Simulation summary

## Zn4AuPd3(110) (P4/mmm), 4.1 Å thick
DFT-PBEsol results
remark: doubtful
density of states within about 0.2 eV of the Fermi energy: 0.340 states/eV per atom

## gamma-VH2 (Fm-3m), Mo atom occupying a vanadium lattice site, 1 out of 16
AM05 results
remark: doubtful: it includes the strain energy of another functional's geometry
substitution energy E_sub: 0.86 eV

## ZrHf6CN6 (R3m), neutral vacant N site (site 3 of 6), 56-atom cell, μ_i = μ_i(pure element)
r2SCAN+SOC results
remark: doubtful: it includes the strain energy of another functional's geometry
defect formation enthalpy ΔH_f: 3.49 eV

## ε-InSe, Fe atom occupying a Se lattice site (site 1 of 2), 1 out of 16
EV93 results
calculated max. energy gap near E_F: 0.464 eV
calculated HOMO-LUMO energy gap ΔE_HL: 0.000 eV
lab value: undoped InSe (P-6m2): band gap 1.31 eV (4 K, near-band-edge photoluminescence peak)

## Pt2Si3 (P6_3/mmc), Pb atom occupying a Pt lattice site, 1 out of 12
OFR2 results
density of states within about 0.4 eV of the Fermi energy: 0.300 states/eV per atom

## Ru3GdB2 (P6/mmm), N atom occupying a B lattice site, 1 out of 12
DFT-PBEsol results
density of states within about 0.4 eV of the Fermi energy: 0.641 states/eV per atom
spin polarisation of the electronic states near the Fermi level: 7.10 %
net μ_spin per cell: 40.58 μB
maximum local spin moment: 6.998 μB

## PtRh3(100) (I4/mmm), 9.5 Å thick
DFT-PBEsol results
density of states within about 0.2 eV of the Fermi energy: 1.746 states/eV per atom

## Sc5AsSe4 (Immm)
DFT-r2SCAN results
formation energy from the elements: -1.81 eV per atom

## Ca3Al2Si2 (Immm), (010) surface, 4.5 Å film
DFT-HSE06 results
E_vac − E_F: 2.77 eV

## ZnCdS2 (Pmm2), neutral Zn-on-Cd antisite defect (site 2 of 2), 24-atom supercell
DFT-HSE06 results
calculated max. energy gap near E_F: 2.542 eV
calculated HOMO-LUMO energy gap ΔE_HL: 2.542 eV

## ZnMg4Se5(11-20) (R3m), 8.3 Å thick
HLE17 results
ionization potential (IP): 7.37 eV

## SnAg2CaS4 (I-42m)
DFT-r2SCAN results
electron band mass: 0.26 m_0

## Fe3Cr5(010) (Cmmm), 3.9 Å thick
DFT-r2SCAN results
remark: doubtful: the cells may be in different spin or electronic states, so their differences needn't come from the stated change
magnetization M: 1.00 μB per atom

## Ga2PtCa, (010) thin film, ≈10-Å-thick layer
DFT (LDA) results
calculated VBM–CBM gap: 0.00 eV

## Sc2C3N6 (R32)
DFT-PBEsol results
Debye temperature derived from elastic moduli: 525.2 K

## Zn4Hg2S5Se (P3m1), Ga atom occupying a Hg lattice site (site 1 of 2), 1 out of 6
DFT-HSE06 results
remark: doubtful
substitution energy E_sub: -0.08 eV

## CuBaAs (I4_1md), Sb atom occupying an As lattice site, 1 out of 10
DFT-HSE06 results
substitution energy E_sub: 0.27 eV

## AlGa5N3Sb3(010) (Cm), 11.1 Å thick
MACE-MPA-0 (machine-learned potential) results
γ_surf: 0.20 J/m2

## Be2H3BO5 (P1)
GW (G0W0@r2SCAN) results
calculated lowest direct bandgap: 8.843 eV

## In8N2As4BiSb (Cm)
PET-OMAD-S (machine-learned potential) results
max. Γ phonon freq. (computed cell): 478.0 cm^-1
energy of mixing ΔE_mix (reference states: In4NAs2Sb and In4NAs2Bi, both in space group P3m1): 1.685 meV atom⁻¹

## CaNi2Ga2 (I4/mmm), (100) surface, 8.1 Å film
DFT-HSE06 results
E_vac − E_F: 3.85 eV

## Cu2Ir3(10-11) (R-3m), 9.2 Å thick
DFT-HSE06 results
remark: doubtful: it includes the strain energy of another functional's geometry
γ_surf: 2.58 J/m2

## PdPt2Ti2 (P4/mbm)
MACE-MPA-0 (machine-learned potential) results
Voigt–Reuss–Hill shear modulus: 47.57 GPa
VRH Young's modulus: 130.2 GPa
stiffness matrix element C11: 201.4 GPa
stiffness matrix element C12: 163.6 GPa
stiffness matrix element C13: 131.6 GPa
stiffness matrix element C33: 231.8 GPa

## In2AgNaTe4 (I-42m), Ge atom occupying an In lattice site, 1 out of 8
r2SCAN+SOC results
remark: doubtful: it includes the strain energy of another functional's geometry
substitution energy E_sub: 1.58 eV